DFT results

La2Au2SnAs (lanthanum gold tin arsenide) (space group #187), (0001)-plane biaxial strain: -3% | PBE | a 4.530 Å | unit-cell edge length c 8.540 Å | ρ 9.466 g cm⁻³ | mean distance to the closest neighbouring atom 2.859 Å | minimum distance from As to its nearest neighbors 2.616 Å | longest As bond length in the first coordination shell 2.616 Å
HfTi2O6 (hafnium titanium oxide) (space group #21), at a pressure of 4 GPa | LDA | calculated minimum direct band gap 3.897 eV
wurtzite SZn, (11-20)-plane biaxial strain: -1.2% | PBE | cell volume per atom 19.9 Å³/atom; vs observed: unstrained SZn (P63mc): volume 19.81 Å³/atom (diffraction)
Ge2HfNbO8 (space group #21), uniaxial [010] strain of -1.2% | PBE | density of states within about 0.4 eV of the Fermi energy 0.245 states/eV per atom | E(ε) − E(0) 0.746 meV atom⁻¹ | uniaxial normal stress (compression negative) -1.313 GPa
LaThW2B8 (lanthanum thorium tungsten boride) (space group #38), (001)-plane biaxial strain: -1.5% | LDA | density of states within about 0.4 eV of the Fermi energy 0.235 states/eV per atom
LiCuO2 (lithium copper oxide) (space group #166) | PBEsol0 (remark: not the ground state) | net spin moment 0.50 μB/atom
HfMoN2 (hafnium molybdenum nitride) (space group #123) | RPBE | calculated bandgap 0.00 eV
LiGaO2 (lithium gallium oxide) (space group #92), cell parameters taken from LiAlO2 | LDA | hole eff. mass (directional harmonic avg.) 1.531 m_e
HfMoNb2N4 (hafnium molybdenum niobium nitride) (space group #25) | PET-MAD-S 1.6 (machine-learned potential) | compression modulus 246 GPa
ordered W0.5Mo0.5Se1.75Te0.25 (space group #156) | LDA | hole eff. mass (directional harmonic avg.) 1.234 m_e
LuAu2In intermetallic (space group #225) | r2SCAN | density of states within about 0.2 eV of the Fermi energy 0.384 states/eV per atom | average Fermi velocity 9.428 10⁵ m/s
Sr2HfSnO6 (strontium hafnium tin oxide) (space group #83), at a pressure of 12 GPa | PBEsol | cell volume per atom 12.5 Å³/atom
WMo2 (space group Fmmm), +1% biaxial strain in the (100) plane | CHGNet 0.3.0 (machine-learned potential) | E(ε) − E(0) 3.000 meV atom⁻¹ | direction-averaged in-plane stress σ_ip (positive for tension) 2.848 GPa
ordered Cd0.5Zn0.5Se (space group #160) | Stillinger-Weber (force field) | cell volume per atom 25.1 Å³/atom
ordered Sb2Se0.5Te2.5 (space group #1), (010)-plane biaxial strain: -1% | LDA | cell volume per atom 30.1 Å³/atom
α-OSn | PBE+D3(BJ) | cell volume per atom 17.5 Å³/atom; vs observed: volume 17.46 Å³/atom (diffraction)